Compound	Space group	Functional	Formation energy [eV/atom]	experimental value
Sr3NiZn2Sb4 (strontium nickel zinc antimonide)	P-1, triclinic	r2SCAN	-0.76	-
VBO4	I-4, tetragonal	HSE06	-2.42	-
KMn3Fe2O8(OH)3	Cmc2_1, orthorhombic	r²SCAN+U	-1.66	-
Gd2SnO4	C2/c	r²SCAN+rVV10	-3.12	-
Gd	Fm-3m	r2SCAN	0.06	-
ScCr3As3 (scandium chromium arsenide)	P4/nmm, tetragonal	r²SCAN+rVV10	-0.46	-
Mo2Sb3P2	C2/m	r²SCAN+rVV10	-0.04	-
PbV4O9 (lead vanadium oxide)	P4/n, tetragonal	r²SCAN+U	-2.31	-
NiGe3	P-3m1	r2SCAN	-0.07	-
Ti-Ga-Sn compound TiGaSn	P2, monoclinic	r2SCAN	-0.29	-
Ta2WO8 (tantalum tungsten oxide)	Cm, monoclinic	r2SCAN	-2.79	-
Ga2NbO5	P1	r2SCAN	-2.34	-
InSiS	R3m	r²SCAN+rVV10	-0.37	-
AgIrS2 (silver iridium sulfide)	P2_1/m, monoclinic	r2SCAN	-0.39	-
BaGdO	P4/nmm	r2SCAN	-2.03	-
AgBi2GaO5 (silver bismuth gallium oxide)	Pc, monoclinic	r²SCAN+rVV10	-1.33	-
ScAlTiO5	Cmc21	r2SCAN	-3.46	-
LaCu3O6	C2/m	r2SCAN	-1.39	-
phoenicochroite (Pb2CrO5)	-	r²SCAN+rVV10	-1.70	formation enthalpy -1172 kJ/mol (298.15 K, acid solution calorimetry)
Sr2ZnO2(SeO4)	Pca2_1, orthorhombic	r2SCAN	-2.02	-
C14H8N2Se	P2_1, monoclinic	r²SCAN+D4	0.12	-
In2SbTe2	P-3m1, trigonal	r²SCAN+rVV10	-0.17	-
NiGaSbS4	P4_122, tetragonal	r²SCAN+rVV10	-0.46	-
BeSnBi2	P3m1	r²SCAN+rVV10	0.10	-